First-principles data

DFT-r2SCAN run on CsRbSbF5 (Amm2, orthorhombic), ε_biax = +1.6% in the (100) plane, all other strains zero finished: nearest-neighbor distance averaged over all atoms = 2.281 Å, d_max from Rb to its first coordination shell = 3.489 Å
r2SCAN-L run on Zn2CdSe2Te (Cmc21, orthorhombic) finished: electron band mass = 0.11 m_0
GAM run on HfThCl8 (I-4m2, tetragonal), +0.5% equibiaxial strain in (110) finished: calculated band gap Eg = 3.20 eV
DFT-PBEsol run on Ge2Sn4SiC (Amm2) finished: ΔHf = 0.40 eV per atom
PBEsol on HSE06 bands + spin-orbit coupling run on orthorhombic SnS (Pnma, orthorhombic), -0.75% equibiaxial strain in (001) (remark: doubtful) finished: direction-averaged hole drift mobility at 300 K = 31.55 cm2/V·s, hole mobility perpendicular to the strained plane at 300 K = 43.75 cm2/V·s; vs experiment: unstrained SnS (orthorhombic, distorted NaCl, Pnma): hole mobility = 90 cm²/(V s) (300 K)
rev-vdW-DF2 run on SnO (Pmn21, orthorhombic) finished: lowest ω_opt(Γ) (< 0 if imaginary) = 95.38 cm-1, mean phonon thermal conductivity κph at a temperature of 300 K = 10.21 W/mK, direction-averaged lattice contribution to the thermal conductivity at 300 K with every element isotopically pure = 10.44 W/mK
SCAN run on ScPtPd2 (P4/mmm, tetragonal) finished: ΔHf = -1.02 eV per atom
DFT-PBEsol run on ZnIn2SnN4 (I-42m, tetragonal) finished: bulk modulus K = 140 GPa
DFT-HSE06 run on TiCo3Zn2 (P4/mmm, tetragonal) finished: bulk modulus K = 181 GPa
HISS run on Ba2Zn2SiPb (Amm2, orthorhombic) finished: atomic volume = 30.0 Å³/atom
DFT-PBEsol run on ordered K0.5Na0.5MgSi2O5F (C2/m, monoclinic), ε_[100] = -1.5%, uniaxial finished: static relative permittivity = 7.1
AM05 run on K4SiGeP4 (I222) finished: calculated minimum vertical band gap = 1.497 eV
MACE-MPA-0+D3(BJ) (machine-learned potential) run on MgHg2Zn3S6 (P3m1, trigonal) finished: bulk modulus K = 65 GPa
HISS run on Fr2CuAgSO3 (Cm, monoclinic) finished: calculated band gap Eg = 2.85 eV
DFT-PBEsol run on VCrNi8 (P4/m, tetragonal), ε_biax = +2.4% in the (001) plane, all other strains zero finished: lowest ω_opt(Γ) (< 0 if imaginary) = 145.3 cm-1
r2SCAN+SOC run on TaAl3 (P4/mmm) (remark: doubtful) finished: D(E) averaged from about 0.2 eV below to about 0.2 eV above EF = 0.368 states/eV per atom
GW (G0W0 from r2SCAN) run on ordered In0.2Ga0.8As (I-4m2, tetragonal), at the lattice parameters of InGa4P5 finished: calculated minimum vertical band gap = 1.842 eV; vs experiment: In0.2Ga0.8As (alloy, F-43m): band gap = 1.13 eV (film, 300 K, direct; epitaxial single crystal on (100) GaAs, n = 1e17-1e18 cm-3, electroreflectance)
SevenNet-0 (machine-learned potential) run on Ga4NAs3 (Amm2, orthorhombic), at the lattice parameters of Al4NAs3 (remark: without LO-TO splitting) finished: top zone-centre optical mode = 370 cm-1
DFT-PBEsol run on Na3Tl2InO6 (C2/m, monoclinic) finished: atomic volume = 13.1 Å³/atom
DFT-HSE06 run on HfTi3CN2 (Imm2, orthorhombic) finished: calculated band gap Eg = 0.00 eV
SCAN run on ordered Ba0.5Sr0.5Mg2 (F-43m, cubic) finished: D(E) averaged from about 0.2 eV below to about 0.2 eV above EF = 0.866 states/eV per atom
MACE-MPA-0 (machine-learned potential) run on cubic Laves phase NdIr2 finished: atomic volume = 19.0 Å³/atom; vs experiment: volume = 18.33 Å³/atom (diffraction)
HSEsol run on Sn2CGe (P63mc, hexagonal) finished: atomic volume = 21.3 Å³/atom
DFT-PBEsol run on Sr2Pd (Fm-3m) finished: bulk modulus K = 30 GPa
rVV10 run on ordered WSe1.5Te0.5 (P3m1, trigonal), ε_biax = +3% in the (0001) plane, all other strains zero (remark: without LO-TO splitting) finished: top zone-centre optical mode = 271 cm-1
r2SCAN+rVV10 run on Zr2TiRh (P4/mmm, tetragonal) finished: atomic volume = 18.6 Å³/atom
PBEsol+DMFT run on NbSn2 (I4/mcm) finished: maximum long-time d-shell magnetic moment in the paramagnetic phase = 0.165 μB, maximum short-time (τ = 0) d-shell moment = 1.748 μB, quasiparticle mass renormalisation = 1.101
PBEsol+DMFT run on HfWVN3 (Imm2, orthorhombic) finished: calculated band gap Eg = 0.00 eV
BLYP run on Pb3CdSeTe3 (Amm2, orthorhombic) (remark: doubtful: it relaxed to a cell whose proportions differ from the given one's by over 8%) finished: ΔHf = -0.49 eV per atom
DFT-HSE06 run on RhPt3 (Pmmm, orthorhombic) (remark: doubtful: it includes the strain energy of another functional's geometry) finished: relative energy E_rel (reference: Pm-3m structure) = -13.44 meV atom⁻¹
DFT-HSE06 run on ordered ZnS0.75Se0.25 (P-4m2, tetragonal), at p = 8 GPa finished: lowest ω_opt(Γ) (< 0 if imaginary) = 61.14 cm-1
DFT (LDA) run on CaSn2Sb (P4/mmm, tetragonal), -3% equibiaxial strain in (001) finished: atomic volume = 25.0 Å³/atom